DFT results

Crystal; Space group; Case; Theory; Result; experiment
AlB2-type HfB2; -; -; DFT (r2SCAN); "modulus of elasticity in shear 253 GPa; Young modulus 572 GPa"; shear modulus = 228 GPa, Young's modulus = 500 GPa (polycrystal)
ZnRh2SiS6; #12; -; r2SCAN+rVV10; E_f -0.7 eV atom⁻¹; -
Ni2In2O5; #2; -; r2SCAN+U; E_f -1.5 eV atom⁻¹; -
LiCa3RuO6; #167; -; DFT (r2SCAN); "maximum atomic magnetic moment μ_max 1.54 μ_B; magnetic polarization J 0.00 T; magnetic energy difference ΔE = E_other − E_FM (lowest-energy other order) -38 meV per magnetic atom"; -
AgTlGe2As4; #82; -; r2SCAN+rVV10; "modulus of elasticity in shear 28 GPa; Young modulus 72 GPa"; -
(0001) Nb11Tc7O52 surface; #143; -; DFT (r2SCAN); surface formation energy 0.1 J/m²; -
Sr2Ca3O5; C2/m; -; DFT (r2SCAN); theoretical smallest direct band-gap energy E_g,dir 4.02 eV; -
B24C3O2; #8; -; hybrid DFT (HSE06); theoretical smallest direct band-gap energy E_g,dir 3.46 eV; -
Ba2La2NiAs4; #14; -; DFT (r2SCAN); E_f -1.4 eV atom⁻¹; -
Al3NbO6; #15; non-spin-polarized; DFT (r2SCAN); "calculated density 4.51 g/cc; cohesive energy 6.50 eV atom⁻¹"; -
BiWO4; P2/c; -; r2SCAN+U; theoretical smallest direct band-gap energy E_g,dir 1.60 eV; -
BiScSe3; #70; -; r2SCAN+rVV10; E_f -1.2 eV atom⁻¹; -
ScIn3N4; P63mc; (11-20) surface; DFT (r2SCAN); surface formation energy 1.6 J/m²; -
NiTeO3; #62; -; DFT (r2SCAN); "modulus of elasticity in shear 67 GPa; Young modulus 169 GPa"; -
Nb5O6; #123; along: 0 0 1; DFT (r2SCAN); "c-axis ideal tensile strength σ_ideal 50.3 GPa; strain at ultimate tensile strength (UTS) 20 %"; -
NiGeWO6; #102; -; r2SCAN+U; theoretical smallest direct band-gap energy E_g,dir 2.61 eV; -
Ca2Fe2O7; Fd-3m; -; DFT (r2SCAN); volume per atom 11 Å^3/atom; -
ScSi3N5; #62; -; DFT (r2SCAN); "calculated density 3.16 g/cc; energy above the convex hull of competing phases 86 meV per atom; cohesive energy 6.06 eV atom⁻¹"; -
Ti4Ta; #2; -; DFT (r2SCAN); volume per atom 18 Å^3/atom; -
vaterite LuBO3; #15; -; DFT (r2SCAN); E_f -3.3 eV atom⁻¹; -
Li6SrIn6Ge6; #166; non-spin-polarized; DFT (r2SCAN); "calculated density 5.03 g/cc; cohesive energy 2.91 eV atom⁻¹; density of states at the Fermi level 0.165 per eV per atom"; -
V7Ni; #200; -; DFT (r2SCAN); "modulus of elasticity in shear 78 GPa; Young modulus 208 GPa"; -
HfNb2O5; #119; -; DFT (r2SCAN); E_f -3.0 eV atom⁻¹; -
InZr3F13; #164; -; r2SCAN+rVV10; E_f -3.8 eV atom⁻¹; -
Sr2Nb2O5; #123; -; DFT (r2SCAN); "calculated density 5.70 g/cc; energy above the convex hull of competing phases 161 meV per atom; cohesive energy 6.16 eV atom⁻¹; density of states at the Fermi level 0.25 per eV per atom"; -
(210) Ti2NbV surface; #225; -; DFT (r2SCAN); surface formation energy 2.0 J/m²; -
VPdGe; #62; -; DFT (r2SCAN); bulk elastic modulus 141 GPa; -
FePdAl2; Fm-3m; -; r2SCAN+rVV10; net magnetization 0.0 μ_B/atom; -
BaIr2O6; #162; -; DFT (r2SCAN); net magnetization 0.0 μ_B/atom; -
NaCoTaS3; #156; -; DFT (r2SCAN); "maximum atomic magnetic moment μ_max 2.06 μ_B; magnetic polarization J 0.00 T; magnetic energy difference ΔE = E_other − E_FM (lowest-energy other order) -150 meV per magnetic atom"; -
Ir2WO7; #14; -; r2SCAN+rVV10; E_f -1.5 eV atom⁻¹; -
V4MnFe2; #139; -; DFT (r2SCAN); net magnetization 0.4 μ_B/atom; -